## CdBiO₂Cl (space group P2₁/m), ε_[001] = +0.5%, uniaxial
PBE+D3(BJ) results
lattice parameter a: 6.084 Å
lattice parameter b: 4.189 Å
unit-cell parameter c: 7.643 Å
volumetric mass density: 6.752 g cm⁻³
average distance from each atom to its closest neighbor: 2.262 Å
shortest bond length from Cl to its first coordination sphere: 2.537 Å
expt.: CdBiO2Cl (P21/m): a = 7.588, b = 4.14, c = 6.059 Å (293 K, powder X-ray diffraction, on the paper's own axes)

## GaAlNP (space group P3m1), -2.4% uniaxial strain along [11-20]
PET-OMat-S (machine-learned potential) results
strain energy per atom: 4.173 meV atom⁻¹
uniaxial stress σ (positive in tension): -3.435 GPa

## InGaAlN3 (space group Cmc21), at 5 GPa
GGA-PBEsol results
computed E_g^dir: 1.513 eV

## Ag3CuCl2Br2 (space group R-3m)
r2SCAN+D3(BJ) results
remark: doubtful: it includes the strain energy of another functional's geometry
E_form: -0.52 eV/atom

## LuGaPb (space group Imma)
r2SCAN+rVV10 results
near-Fermi-level density of states (DOS, window half-width ≈ 0.2 eV): 0.536 states/eV per atom

## BiCl3 (space group P63/m)
r²SCAN results
remark: doubtful: the result may have an error that comes from the set-up or the analysis
direction-averaged hole mass m_h (harmonic mean): 1.883 m0

## In₄SbN₃ (space group P4̄3m)
LDA results
volume per atom: 18.8 Å3/atom

## hcp nickel
LDA results
lowest ω_opt(Γ) (< 0 if imaginary): 146.0 1/cm

## ordered MoS₁.₂₅Se₀.₇₅ (space group P3m1)
HSE06@PBE results
computed E_g: 0.69 eV

## Au₂In (space group P6₃/mmc)
GGA-PBE results
near-Fermi-level density of states (DOS, window half-width ≈ 0.2 eV): 0.291 states/eV per atom

## ordered HfW₀.₅Mo₁.₅N₃ (space group P3m1), ε_[0001] = +0.8%, uniaxial
r²SCAN results
volume per atom: 10.6 Å3/atom

## PbCl2-type thorium(IV) oxide
r²SCAN results
ε_s: 35.9
expt.: ThO2 (phase not stated): static permittivity = 18.9 (298 K, at 0.3 MHz)

## Ni₈CN (space group Fm3̄m)
GGA-PBE results
E_form: 0.14 eV/atom

## CdZnO2 (space group Cm)
r²SCAN results
computed E_g: 0.44 eV

## Ga2AlAs3 (space group P3m1)
LDA results
stiffness matrix element C33: 151.0 GPa
stiffness matrix element C44: 38.76 GPa

## Ba3HfTi2O9 (space group Cm), -1.5% biaxial strain in the (001) plane
GGA-PBEsol results
strain energy per atom: 6.739 meV atom⁻¹
⟨σ_∥⟩ (tension positive): -5.514 GPa